Al4Ni3 (space group C2/m) (under uniaxial strain of -2.4% in the [100] direction) was studied in GGA-PBEsol, where its cell volume per atom equals 13.9 Å3/atom.

Within vdW-DF-cx, 4H-Ag (space group P63/mmc) (+2.4% biaxial strain in the (0001) plane) is found to have a cell volume per atom of 17.5 Å3/atom. Experiment gives unstrained Ag (P63/mmc) a volume of 18.04 Å³/atom (diffraction).

Cr2NbP4Ti (space group Pm) (P = 6 GPa) was studied in GGA-PBE, where its cell volume per atom equals 14.3 Å3/atom.

NiAs-type CrSb (space group P63/mmc) (P = 15 GPa) was studied in GGA-PBE, where its cell volume per atom equals 18.2 Å3/atom. When CrSb (P63/mmc) at ambient pressure is measured, the volume is 19.88 Å³/atom (diffraction).

Within r²SCAN, PbGe4Si7 (space group Cm) is found to have a cell volume per atom of 22.3 Å3/atom.

TlSe-type InS2Tl was studied in GGA-PBEsol, where its cell volume per atom equals 24.6 Å3/atom. In experiments on InS2Tl (P63/mmc), the volume is 23.63 Å³/atom (diffraction).

fcc Ni (ferromagnetic (111) planes stacked antiferromagnetically) was studied in GGA-PBE, where its cell volume per atom equals 10.8 Å3/atom. In experiments on Ni (Fm-3m), the volume is 10.94 Å³/atom (293 K, diffraction).

Within Tersoff (force field), 24R-SiC (space group R3m) is found to have a cell volume per atom of 10.4 Å3/atom. Experimentally, it has a volume of 10.37 Å³/atom (24-layer polytype, diffraction).

Within CHGNet 0.3.0 (machine-learned potential), O5Ta2 (space group Pmmn) ((010) biaxial strain, ε = +2.25%) is found to have a cell volume per atom of 14.5 Å3/atom. As measured, unstrained O5Ta2 (Pmmm) has a volume of 12.73 Å³/atom (diffraction).

Within EAM (force field), AgNiZr2 (space group P4/mmm) (remark: doubtful: it relaxed to a cell whose proportions differ from the given one's by over 8%) is found to have a cell volume per atom of 18.2 Å3/atom.

GePd2Si (space group P4mm) was studied in PET-OMat-S (machine-learned potential), where its cell volume per atom equals 15.3 Å3/atom.

Within PET-MAD-S 1.6 (machine-learned potential), Al10CoTa (space group R-3) ((0001) biaxial strain, ε = -1.6%) is found to have a cell volume per atom of 14.7 Å3/atom.

Within GGA-PBEsol, D022 NbPd3 (space group I4/mmm) ((100) biaxial strain, ε = +2.4%) is found to have a cell volume per atom of 15.2 Å3/atom. Experimentally, unstrained NbPd3 (I4/mmm) has a volume of 15.01 Å³/atom (diffraction).

Within SevenNet-l3i5 (machine-learned potential), HfO4Sn (space group P2/c) is found to have a cell volume per atom of 12.4 Å3/atom.

Within GGA-PBEsol, monoclinic LaTaO4 (space group P21/c) (-1.5% uniaxial strain along [100]) is found to have a cell volume per atom of 13.3 Å3/atom. Measurements on unstrained LaTaO4 (P21/c) find a volume of 13.59 Å³/atom (diffraction).

CO4Ti (space group Cmmm) was studied in SCAN, where its cell volume per atom equals 8.1 Å3/atom.

Br3Cl3Cs2Os (space group Fmm2) was studied in MACE-MPA-0 (machine-learned potential), where its cell volume per atom equals 35.7 Å3/atom.

BaO6PbZr2 (space group I-42m) was studied in r²SCAN, where its cell volume per atom equals 14.5 Å3/atom.

CGe2Si3 (space group P3m1) ((0001) biaxial strain, ε = +1%) was studied in GGA-PBEsol, where its cell volume per atom equals 17.7 Å3/atom.

Within GGA-PBE, CeNi4Si (space group Cmmm) is found to have a cell volume per atom of 13.9 Å3/atom.

Within PET-MAD-S 1.6 (machine-learned potential), CHfN2Ti2 (space group I4mm) ((001) biaxial strain, ε = -1.2%) is found to have a cell volume per atom of 10.4 Å3/atom.

PtIr3SiGe3 (space group Pm) was studied in SevenNet-l3i5 (machine-learned potential), where its cell volume per atom equals 15.8 Å3/atom.

Within GGA-PBE, LiZnF3 (space group Cmcm) (at 16 GPa) is found to have a cell volume per atom of 9.1 Å3/atom.

S3Se5W4 (space group P3m1) ((0001) biaxial strain, ε = -1%) was studied in PET-MAD-S 1.6+D3(BJ) (machine-learned potential), where its cell volume per atom equals 19.3 Å3/atom.